First-principles data

Task: estimate the HSE06 result for tetragonal potassium wolframate (space group I-42m).
Answer: cell volume per atom 26 Å³ per atom
Measurements on K2WO4 (C2/m) find a volume of 18.36 Å³/atom (diffraction).

Task: estimate the SevenNet-0+D3(BJ) (machine-learned potential) result for monoclinic BiGaO<sub>3</sub> (space group Cm).
Answer: formation enthalpy -1.6 eV/atom

Task: estimate the HSE06+D3(BJ) result for Sc2Te3 (space group P-3m1).
Answer: calculated E<sub>g</sub> 1.1 eV

Task: estimate the PET-OMAD-S (machine-learned potential) result for Rb2BrI (space group R-3m).
Answer: lowest zone-center optical phonon frequency (negative if imaginary) 54.94 cm^-1

Q: What does HSE12 give for tetragonal Ga<sub>3</sub>In<sub>2</sub>Bi<sub>5</sub> (space group I-4m2) (+2.4% biaxial strain in the (100) plane)?
A: The calculated E<sub>g</sub> is 0.0 eV.

Task: estimate the SevenNet-0 (machine-learned potential) result for AlGa3TiO8 (space group Cm).
Answer: K<sub>0</sub> 150 GPa

Task: estimate the HSE06+D3(BJ) result for monoclinic tellurium(IV) oxide (space group C2/c) (remark: without LO-TO splitting).
Answer: highest Γ-point phonon frequency 724 cm^-1
Experimentally, TeO2 (P43212) has a highest zone-centre phonon of 786 cm⁻¹ (single crystal, 85 K, Raman scattering).

Task: estimate the HSE06 result for trigonal BaMgNa<sub>2</sub>V<sub>2</sub>O<sub>8</sub> (space group P-3).
Answer: cell volume per atom 13 Å³ per atom

Q: What does r²SCAN give for LaNaOTe (space group P4/nmm) (on the lattice of LaNaOSe) (remark: without LO-TO splitting)?
A: The highest Γ-point phonon frequency is 460 cm^-1.

Task: estimate the r²SCAN result for HfMo3Ga2C2 (space group P3m1).
Answer: density ρ 9.426 g/cc, average nearest-neighbor distance ⟨d<sub>NN</sub>⟩ 2.291 Å, lattice constant a 3.122 Å, c 13.14 Å and mean distance d<sub>avg</sub> of the 3 nearest atoms from the Hf site 2.222 Å

Task: estimate the HSE06 result for rhombohedral Sr<sub>2</sub>PtCo<sub>3</sub> (space group R-3m).
Answer: lowest zone-center optical phonon frequency (negative if imaginary) 59.19 cm^-1

Q: What does AM05 give for tetragonal CsK<sub>2</sub>AsO<sub>4</sub> (space group I-42m)?
A: The orientationally averaged electronic relative permittivity ε<sub>r</sub>,∞ is 2.650, the directionally averaged long-wavelength refractive index is 1.628 and the refractive index difference n<sub>e</sub> − n<sub>o</sub> is -0.001.

Q: What does HSEsol+SOC give for rhombohedral Hf<sub>2</sub>V<sub>3</sub>Pt (space group R-3m)?
A: The D(E) averaged from about 0.2 eV below to about 0.2 eV above E<sub>F</sub> is 0.599 states/eV per atom.

Task: estimate the PBEsol result for tetragonal HfTi<sub>2</sub>Pt<sub>4</sub>Sb<sub>4</sub> (space group I-42m) (remark: without LO-TO splitting).
Answer: highest Γ-point phonon frequency 263 cm^-1

Q: What does MS1 give for orthorhombic dimagnesium silicate (space group Cmc2<sub>1</sub>) (at 5 GPa)?
A: The cell volume per atom is 9 Å³ per atom.
In the lab, Mg2SiO4 (Pnma) at ambient pressure shows a volume of 10.37 Å³/atom (295 K, diffraction).

Q: What does MACE-MPA-0 (machine-learned potential) give for tetragonal CaNiRuSi<sub>2</sub> (space group I-4m2) (on the lattice of CaPdRuSi2)?
A: The lowest zone-center optical phonon frequency (negative if imaginary) is 135.8 cm^-1.